Calculations on a two-dimensional crystal of antimonselite (Sb₂Se₃) (thickness of 2 layers) with DFT (LDA) yield an electron affinity (EA) of 4.72 eV. Experiment gives Sb2Se3 (Pnma) an electron affinity of 4.15 eV.
Calculations on cubic AlGa₃Sb₄ (No. 215) with DFT (PBE) yield a unit-cell parameter a of 6.219 Å.
With DFT (r2SCAN), we obtain for the neutral point defect V_N (site 3 of 3) in monoclinic HfZr₄C₂N₃ (No. 8) (30 atoms/cell) a DOS within ~0.4 eV of EF of 0.244 states/eV per atom.
Calculations on CdPd5Au3In3Sn3 (Cm) (close pair) with DFT (r2SCAN) (remark: doubtful) yield an E_int of the pair (< 0 for attraction) of -0.331 eV.
With DFT (r2SCAN), we obtain for monoclinic HfTiSi₂ (No. 11) a DOS within ~0.4 eV of EF of 0.331 states/eV per atom.
With PET-OMat-S (machine-learned potential), we obtain for In4Se3S (Pm-3m) a heat of formation of -0.42 eV per atom.
Calculations on the (001) surface of alpha-PbF2 (Pnma) (7.8 Å film) with AM05 yield a calculated bandgap of 4.40 eV. As measured, bulk PbF2 (phase not stated) has a band gap of 5.8 eV (300 K).
With rev-vdW-DF2, we obtain for a two-dimensional crystal of trigonal CrSbS₃ (No. 156) (thickness 1 layer) an energy of cleavage of 0.33 J m-2.
Calculations on orthorhombic Hf₂TiN₃ (No. 71) with DFT (PBEsol) yield a DOS within ~0.4 eV of EF of 0.365 states/eV per atom, a ħω_p (directional average) of 7.455 eV, a mean ρ0 × λ over crystal directions of 7.356 10⁻¹⁶ Ω m² and a ΔH_mix relative to HfN (Fm3̄m) and TiN (Fm3̄m) of 17.39 meV per atom.
Calculations on orthorhombic Ta₂VNbO₁₀ (No. 38) with WC yield a cell volume per atom of 16.2 Å^3/atom.
Calculations on a two-dimensional crystal of Hf₃SeS₅ with revPBE yield an electron affinity (EA) of 4.92 eV.
Calculations on K3NbO8 (I-42m) with SCAN yield a calculated largest energy gap near the Fermi level of 3.322 eV and a calculated ε(lowest unoccupied) − ε(highest occupied) of 3.322 eV.
Calculations on the (010) facet of monoclinic AuSe (No. 12) (7.5 Å slab) with DFT (PBE) yield a DOS within ~0.2 eV of EF of 0.252 states/eV per atom.
With DFT (PBE), we obtain for R8 Ge (No. 148) a unit-cell parameter a of 10.02 Å, a c of 5.968 Å, a theoretical density of 5.579 g/cm3, a mean NN distance of 2.511 Å and a closest contact distance among atoms other than hydrogen of 2.506 Å. When Ge (fcc, Fd-3m) is measured, the density is 5.32 g/cm³ (293 K).
Calculations on a sheet of Pb8SeS7 with optB88-vdW (remark: doubtful: the cell and its end members may not have kept one structure) yield a mixing energy relative to isostructural PbSe and PbS sheets of 2.827 meV per atom.
With BLYP, we obtain for the (112̄0) facet of trigonal PdTeSe (No. 156) (9.8 Å slab) an E_vac − EF of 4.36 eV.
With DFT (PBEsol), we obtain for V (Im-3m) a DOS within ~0.2 eV of EF of 1.702 states/eV per atom and an average Fermi velocity of 4.105 10⁵ m/s.
Calculations on the neutral point defect Na_Ag (site 1 of 2) in tetragonal Ag₃Na₅O₄ (No. 139) (24-atom simulation cell, with respect to the elemental phases) with PBE+D3 (remark: doubtful: it includes the strain energy of another functional's geometry) yield an E_form of -1.48 eV.
With PBE+D3(BJ), we obtain for a two-dimensional crystal of monoclinic ZrTiS₂Se₂ (No. 6) (thickness of 2 layers) (remark: doubtful) a DOS within ~0.2 eV of EF of 0.120 states/eV per atom.
Calculations on monoclinic Ru₂GeSi (No. 4) with DFT (PBE) yield a cell volume per atom of 14.0 Å^3/atom.
Calculations on the (112̄0) facet of rhombohedral RbAsF₆ (No. 148) (7.6 Å slab) with HSE06@PBE yield an ionization potential of 11.30 eV.
Calculations on a two-dimensional crystal of hexagonal BN (No. 187) (thickness of 2 layers) with DFT (LDA) (remark: doubtful) yield an electron affinity (EA) of 1.84 eV. In the lab, BN (cubic, F-43m) shows an electron affinity of -0.3 eV.
With DFT (r2SCAN), we obtain for trigonal Ti₃Co₃GeSi₂ (No. 157) a unit-cell parameter a of 5.999 Å and a c of 3.757 Å.
With DFT (PBE), we obtain for Co substituting for Cu in PtCuAl4 (P4/mmm) (1 in 4) a DOS within ~0.4 eV of EF of 0.399 states/eV per atom.
Calculations on orthorhombic TiCrO₄ (No. 65) with PET-OMat-S (machine-learned potential) (remark: without LO-TO splitting) yield a top zone-centre optical mode of 742 cm^-1.
Calculations on the neutral point defect Al_Sc in rhombohedral ScGaAlInO₆ (No. 146) (40 atoms/cell) with r2SCAN+rVV10 yield a calculated largest energy gap near the Fermi level of 3.772 eV and a calculated ε(lowest unoccupied) − ε(highest occupied) of 3.772 eV.
Calculations on a two-dimensional crystal of monoclinic As₂Se₃ (No. 12) (thickness 1 layer) with DFT (LDA) yield a calculated direct band gap of 0.880 eV. Experiment gives bulk As2Se3 (phase not stated) a smallest direct gap of 2.2 eV (single crystal, optical absorption and photoconduction).
Calculations on the (112̄0) facet of rhombohedral Sc₂CSe (No. 166) (3.5 Å slab) with DFT (PBEsol) yield an ionization potential of 4.29 eV.
With DFT (PBEsol), we obtain for the (010) facet of orthorhombic AgTlTe (No. 62) (4.9 Å slab) (remark: doubtful: it includes the strain energy of another functional's geometry) a surface energy of 0.28 J m-2.
With DFT (PBEsol), we obtain for alpha-Ti (P63/mmc) a cell volume per atom of 16.7 Å^3/atom. Measurements on it find a volume of 17.64 Å³/atom (diffraction).
Calculations on a neutral Cd vacancy in spinel CdIn2O4 (Fd-3m) (28-atom cell) with revPBE+D3(BJ) yield a net spin magnetisation per cell of 1.995 Bohr magnetons and a highest spin moment of any atom of 0.425 Bohr magnetons.
Calculations on the (010) facet of orthorhombic WTiO₄ (No. 65) (13.7 Å slab) with DFT (PBEsol) yield a mean NN distance of 1.941 Å, a slab thickness between the outermost nuclei of 13.16 Å and a shortest interatomic distance of 1.835 Å.